Calculated properties

At the PBE level, Eu2Co6Be9Si2 [R-3m] shows an atomic volume of 11 Å3/atom.
According to r²SCAN, hexagonal CuHf4P4 [#187] has an atomic volume of 17 Å3/atom.
At the r²SCAN level, tetragonal Pt2NiCo5 [#123] shows an atomic volume of 12 Å3/atom.
According to r²SCAN+U, cubic PaFeBa2O6 [#225] has an atomic volume of 15 Å3/atom.
According to r²SCAN, KHg3 [Pm-3n] has an atomic volume of 30 Å3/atom.
According to r²SCAN+rVV10, tetragonal LaCaAs [#139] has an atomic volume of 28 Å3/atom.
At the r²SCAN level, Sm3Bi5 [I4/mmm] shows an atomic volume of 32 Å3/atom.
At the r²SCAN level, LaIr4B [P6/mmm] (no spin) shows an atomic volume of 16 Å3/atom.
According to r²SCAN+U, monoclinic Co2KF6 [#11] has an atomic volume of 14 Å3/atom.
At the r²SCANh level, triclinic Ti2Lu5NaO12 [#2] shows an atomic volume of 12 Å3/atom.
At the r²SCAN level, orthorhombic Ta4Hf2B13 [#65] (non-spin-polarized) shows an atomic volume of 9 Å3/atom.
At the LDA level, monoclinic Cu4Pt3Pd4 [#12] shows an atomic volume of 13 Å3/atom.
At the r²SCAN+U level, tetragonal Co2BaO4 [#82] shows an atomic volume of 16 Å3/atom.
At the PBE level, orthorhombic BaTe2O6 [#63] shows an atomic volume of 15 Å3/atom.
Experiment gives FeCsBr4 (Pnma) a volume of 36.72 Å³/atom (299 K, diffraction). According to r²SCAN+U+rVV10, orthorhombic FeCsBr4 [#62] has an atomic volume of 37 Å3/atom.
According to r²SCAN+rVV10, CsTlO2 [P63/mmc] has an atomic volume of 18 Å3/atom.
In the lab, MgTe2 (Pa-3) shows a volume of 28.89 Å³/atom (diffraction). According to PBE, pyrite-type MgTe2 has an atomic volume of 30 Å3/atom.
In experiments on AuMg (Pm-3m), the volume is 17.31 Å³/atom (diffraction). At the PBE level, cubic AuMg [#227] shows an atomic volume of 18 Å3/atom.
At the r²SCAN level, Cs2AuSn [P-42m] shows an atomic volume of 45 Å3/atom.
According to r²SCAN+rVV10, hexagonal IrSCl [#186] has an atomic volume of 19 Å3/atom.
According to r²SCAN, Ti4TaMn2Si [I4/mcm] has an atomic volume of 16 Å3/atom.
At the vdW-DF3-opt2 level, hexagonal PtRaO3 [#186] shows an atomic volume of 16 Å3/atom.
According to r²SCAN, tetragonal OsW2Ta [#131] has an atomic volume of 16 Å3/atom.
At the PBE level, SrMnSi [P4/nmm] shows an atomic volume of 24 Å3/atom.